| formula | symmetry | system | theory | result | experiment |
|---|---|---|---|---|---|
| Cu2GaAlO4 | P-3m1 | - | MACE-MPA-0 (machine-learned potential) | volume 10.9 Å³ per atom | - |
| In2AlAsSb2 | Imm2 | 3 GPa | HSE06@PBE | calculated smallest direct gap 0.841 eV | - |
| zinc-blende titanium carbide | - | - | HSE06 | calculated smallest direct gap 1.100 eV | - |
| ordered Zr0.5Ti0.5Ge | Pmma | (001) plane strained biaxially by -2% | SCAN | calculated band gap 0.00 eV | - |
| SrSnMoO6 | P312 | - | PBE | volume 14.9 Å³ per atom | - |
| rock-salt KBr | Fm-3m | - | HSE06 | calculated band gap 5.46 eV | band gap = 7.4 eV |
| CdIn2Se4 | Fd-3m | on the lattice of CdIn2S4 | PBE | lowest optical phonon at the zone centre (negative if imaginary) 11.12 cm⁻¹; birefringence (extraordinary less ordinary index) 0.000 | - |
| Th3Si2 | P4/mbm | +2% equibiaxial strain in (100), other strain components zero | PBEsol | lowest optical phonon at the zone centre (negative if imaginary) 63.29 cm⁻¹ | - |
| Hf2W2AlC3 | P-3m1 | (0001) plane strained biaxially by -3% | SevenNet-l3i5 (machine-learned potential) | energy relative to the unstrained cell 18.28 meV/atom; mean in-plane stress, positive in tension -7.292 GPa | - |
| GeBi2Te4 | I-4m2 | - | PET-OMat-S (machine-learned potential) | volume 34.2 Å³ per atom | GeBi2Te4 (R-3m): volume = 29.61 Å³/atom (diffraction) |
| ordered W0.5Mo0.5Te2 | P-3m1 | +2% strain along [0001], no Poisson relaxation | rev-vdW-DF2 | calculated band gap 0.75 eV | - |
| ScGa2AlO6 | R3 | - | PBE | volume 10.3 Å³ per atom | - |